1. zinc-blende cadmium monosulfide [F-43m], Ti at an interstitial site: DD-RSH-CAM ZPL position for electron capture by a center of charge +3 1.34 eV, E<sub>rel</sub> (e⁻ capture at q = +3) 0.56 eV, ⟨ħω⟩ (e⁻ capture, initial q = +3) 36 meV, photoluminescence peak energy for radiative recombination of a conduction-band electron with the defect in charge state +3 0.78 eV, emission linewidth at room temperature for electron capture by the +3 charge state 0.43 eV
2. AgC6F5 [Cmcm], interstitial H: r2SCAN+rVV10 with HSE06 band edges ε(1+/0) − E<sub>v</sub> 0.53 eV
3. WMnPt<sub>4</sub> [P4/mmm]: r²SCAN V<sub>zz</sub>(W) 5.16 ×10²¹ V/m²
4. V<sub>6</sub>Au<sub>2</sub>CN [P4/mmm], 197Au Mössbauer spectrum: r²SCAN ΔE<sub>Q</sub>(Au) 0.31 mm/s, V<sub>zz</sub>(Au) 2.65 ×10²¹ V/m², quadrupole asymmetry parameter for gold 0.83
5. Mg2Si2AsP3 [C2]: r²SCAN single-axis rms displacement u<sub>rms</sub> (Mg, 0 K) 0.060 Å, single-axis rms displacement u<sub>rms</sub> (Si, 0 K) 0.048 Å, single-axis rms displacement u<sub>rms</sub> (As, 0 K) 0.042 Å, single-axis rms displacement u<sub>rms</sub> (P, 0 K) 0.050 Å
6. ordered MgIn<sub>3.75</sub>Ga<sub>0.25</sub> [P4/mmm]: r²SCAN formation energy relative to the convex hull 38 meV per atom
7. Hf<sub>6</sub>IrSn<sub>2</sub> [P-62m], 193Ir Mössbauer spectrum: r²SCAN ΔE<sub>Q</sub>(Ir) 7.18 mm/s, V<sub>zz</sub>(Ir) 46.6 ×10²¹ V/m², quadrupole asymmetry parameter for iridium 0.00
8. LiHgPO₄ [P-42₁m]: r²SCAN V<sub>zz</sub>(Hg) -45.5 ×10²¹ V/m², quadrupole asymmetry parameter for mercury 0.00
9. BaSrGe [Pnma], electrons: r2SCAN + SOC (remark: The undoped crystal's own electrons and holes change the coefficient by 10 μV/K or more up to 10¹⁸ per cm³ at 300 K, up to 10¹⁹ at 600 K and up to 10¹⁹ at 900 K, and the second set's often at heavier doping and lower temperature too. Those values hang on the gap, and on giving electrons and holes the same relaxation time. r2SCAN usually makes a gap too narrow. HSE06 gives these bands a gap of 0.36 eV) peak thermoelectric power factor per relaxation time at 600 K 7.7 ×10¹⁰ W/(m K² s), peak thermoelectric power factor per relaxation time at 900 K 15 ×10¹⁰ W/(m K² s)
10. IrCu7Zn4 [P-1]: r²SCAN V<sub>zz</sub>(Ir) 5.32 ×10²¹ V/m², quadrupole asymmetry parameter for iridium 0.69, Ir quadrupolar coupling magnitude 105 MHz, max. NQR freq. (Ir) 56.4 MHz
11. Ta<sub>2</sub>NbRuPt<sub>2</sub> [Pmma]: r²SCAN quadrupole asymmetry parameter for tantalum 0.35
12. YNi<sub>4</sub> [C2/m]: r2SCAN + SOC anisotropy field 1.6 T, magnetic hardness parameter 1.99, upper bound on (BH)_max 8 kJ/m³
13. ordered CuIn<sub>0.5</sub>Ga<sub>0.5</sub>TeSe [C2]: r2SCAN+rVV10 single-axis rms displacement u<sub>rms</sub> (Cu, 0 K) 0.053 Å, single-axis rms displacement u<sub>rms</sub> (In, 0 K) 0.042 Å, single-axis rms displacement u<sub>rms</sub> (Ga, 0 K) 0.045 Å, single-axis rms displacement u<sub>rms</sub> (Te, 0 K) 0.039 Å, single-axis rms displacement u<sub>rms</sub> (Se, 0 K) 0.043 Å
14. HfP<sub>2</sub>S<sub>6</sub> [R3]: r2SCAN+rVV10 and r2SCAN electron polaron mass 1.9 m_0
15. WP<sub>3</sub>O<sub>9</sub> [Cc], at T = 300 K: r2SCAN+U κ<sub>L</sub> along a in a single 100 nm grain 1.1 W/(m·K), c-axis κ<sub>ph</sub> within one 100 nm crystallite 1.1 W/(m·K)
16. orthorhombic potassium trifluoromanganate [Pnma]: r2SCAN + SOC MAE per unit volume 0.0001 MJ/m³, anisotropy energy E<sub>ani</sub> 0.0001 meV per magnetic atom
17. La<sub>3</sub>Mo<sub>2</sub>O<sub>10</sub> [P1]: GW (G₀W₀@r2SCAN) computed lowest direct bandgap 1.12 eV, computed band gap including spin-orbit coupling 1.04 eV, magnitude of the valence-band-edge exchange splitting 2.97 eV, energy separation between the spin-up and spin-down conduction band minima 0.06 eV, VBM quasiparticle weight Z 0.59, Z<sub>CBM</sub> 0.66
18. BiCu3Mn4O12 [Im-3]: r²SCAN Curie temperature T<sub>C</sub> 297 K, mean-field transition temperature T<sub>MF</sub> 337 K, Weiss constant θ 337 K, bandwidth of spin-wave excitations 84 meV, spin-wave stiffness constant D 341 meV Å², exchange stiffness A 7.0 pJ/m
19. cadmium monoantimonide [Pbca]: revTPSS mean atomic volume 28.6 Å³/atom [lab value: volume 28.46 Å³/atom (diffraction)]
20. BaSnS<sub>2</sub> [P2<sub>1</sub>/c]: r2SCAN + SOC undoped electrical conductivity over relaxation time at 900 K 2.5e-05 ×10¹⁸ per Ω m s
21. CuAuAl<sub>4</sub> [P4/mmm], 197Au Mössbauer spectrum: r²SCAN ΔE<sub>Q</sub>(Au) -1.01 mm/s, V<sub>zz</sub>(Au) -9.48 ×10²¹ V/m², quadrupole asymmetry parameter for gold 0.00
22. CsCu<sub>2</sub>Cl<sub>3</sub> [Cmcm], holes: HSE06 + SOC (remark: The holes are so heavy that they may hop rather than move in bands, which the calculation assumes) thermoelectric power at 600 K and a carrier density of 1e+18 cm⁻³ 831 μV/K, thermoelectric power at 600 K and a carrier density of 1e+19 cm⁻³ 632 μV/K, thermoelectric power at 600 K and a carrier density of 1e+20 cm⁻³ 435 μV/K, thermoelectric power at 600 K and a carrier density of 1e+21 cm⁻³ 242 μV/K
23. barium metatantalate [P-31m], O interstitial: r2SCAN with HSE06 band edges (remark: further charges may be stable) ZPL position for electron capture by a center of charge 0 3.15 eV
24. Sr3Pt2Bi3 [Cmcm]: r2SCAN+rVV10 V<sub>zz</sub>(Pt) 12.8 ×10²¹ V/m², quadrupole asymmetry parameter for platinum 0.34
25. P-6m2 LiPd(10-10)/Pm-3m PdCu<sub>3</sub>(100): r2SCAN+rVV10 (remark: the work of separation and contact potential missed their lab checks) interfacial work of separation 2.77 J/m², contact potential difference V<sub>CPD</sub> -1.51 eV
26. ordered Ba<sub>0.5</sub>Sr<sub>0.5</sub>BiO<sub>3</sub> [P2<sub>1</sub>], electrons: HSE06 + SOC thermoelectric power at room temperature and a carrier density of 1e+21 cm⁻³ -30 μV/K
27. Ba<sub>2</sub>Hf<sub>3</sub>O<sub>8</sub> [C2/m], Al replacing Hf, lattice site 4h, frac. coords 0 0.26 0.5, in the growth limit where the defect forms most readily: r2SCAN with HSE06 band edges formation energy in the 0 charge state with the Fermi level at the valence band maximum 1.76 eV, formation energy in the -1 charge state with the Fermi level at the valence band maximum 2.86 eV
28. Co<sub>14</sub>NiIr [P4/mmm], 193Ir Mössbauer spectrum: r²SCAN ΔE<sub>Q</sub>(Ir) 0.14 mm/s
29. FeRh<sub>2</sub>Pt<sub>6</sub> [P4<sub>2</sub>/mnm]: r2SCAN + SOC MAE per unit volume -1.92 MJ/m³, anisotropy energy E<sub>ani</sub> -1.6 meV per magnetic atom
30. NiZr<sub>6</sub>Cl<sub>15</sub> [Im-3m]: HSE computed band gap 0.26 eV
31. Nb<sub>6</sub>AlSn [Pm-3]: r²SCAN elastic shear modulus 63.2 GPa, elastic modulus 168 GPa, lateral contraction ratio ν 0.33, universal anisotropy factor A<sub>U</sub> 0.66
32. Sr<sub>3</sub>RhTi<sub>2</sub>O<sub>9</sub> [P-3m1]: r²SCAN spin-wave stiffness constant D 620 meV Å², exchange stiffness A 1.4 pJ/m